{"formula": "Al3BP2As2", "sg": "Pmm2", "xc": "LDA", "volume per atom [Å^3/atom]": 19}
{"formula": "PbAl2S4", "sg": "Cccm", "xc": "PBEsol", "calculated energy band gap [eV]": 2.6}
{"formula": "ideal β-cristobalite GeO2", "expt.": "GeO2 (rutile, P42/mnm): band gap 4.68 eV (10 K, optical absorption)", "xc": "HSE06@PBE", "calculated direct band gap [eV]": 4.750}
{"formula": "Cu3Au-type VIr3", "case": "on the lattice of VPt3", "xc": "revPBE", "DOS near EF (about ±0.2 eV) [states/eV per atom]": 0.635, "Fermi velocity averaged over the Fermi surface [10⁵ m/s]": 4.225}
{"formula": "SnGeSSe", "sg": "Pmc21", "case": "-2% biaxial strain in the (001) plane", "xc": "rev-vdW-DF2", "volume per atom [Å^3/atom]": 23}
{"formula": "YAlGa2N4", "sg": "I-4", "case": "-0.8% uniaxial strain along [001]", "xc": "optB88-vdW", "electron effective mass m* [m_0]": 0.25}
{"formula": "Sc2PtZn", "sg": "Fm-3m", "xc": "LDA", "DOS near EF (about ±0.2 eV) [states/eV per atom]": 0.581, "Fermi velocity averaged over the Fermi surface [10⁵ m/s]": 4.244}
{"formula": "PdS", "sg": "P63/mmc", "expt.": "PdS (P42/m): density 6.6 g/cm³ (298 K)", "xc": "PBE", "crystallographic density Dx [g/cm³]": 6.978, "mean NN distance [Å]": 2.545, "a [Å]": 3.636, "c [Å]": 5.757, "shortest Pd nearest-neighbor distance [Å]": 2.545}
{"formula": "Mo3SnTe8", "sg": "Pmm2", "case": "+4.5% shear strain between [100] and [001]", "xc": "rev-vdW-DF2", "mean NN distance [Å]": 2.769, "min. Mo–1NN distance [Å]": 2.712, "longest Mo–neighbour distance in the first coordination sphere [Å]": 2.867}
{"formula": "FePd", "sg": "Pm-3m", "xc": "PBE", "remark": "not the ground state", "volume per atom [Å^3/atom]": 14}
{"formula": "TiSTe", "sg": "P3m1", "xc": "LDA (VWN)", "remark": "doubtful", "DOS near EF (about ±0.2 eV) [states/eV per atom]": 0.418}
{"formula": "Zr2CN", "sg": "P4/mmm", "case": "-2.4% biaxial strain in the (001) plane", "xc": "SevenNet-l3i5 (machine-learned potential)", "volume per atom [Å^3/atom]": 12}
{"formula": "ordered W0.25Mo0.75S2", "sg": "Imm2", "case": "-1.5% biaxial strain in the (010) plane", "xc": "PBE+D3(BJ)", "calculated direct band gap [eV]": 1.392}
{"formula": "zinc-blende GaN", "expt.": "GaN (P63mc): volume 11.52 Å³/atom (diffraction)", "xc": "revPBE", "volume per atom [Å^3/atom]": 12}
{"formula": "ordered Sn0.125Si0.875", "sg": "P-43m", "xc": "PBE", "crystallographic density Dx [g/cm³]": 2.956, "mean NN distance [Å]": 2.415, "a [Å]": 5.616, "mean bond length between the Sn site and its 4 nearest neighbours [Å]": 2.547}
{"formula": "Sn5S8Se2", "sg": "P-3m1", "xc": "LDA", "calculated direct band gap [eV]": 0.985}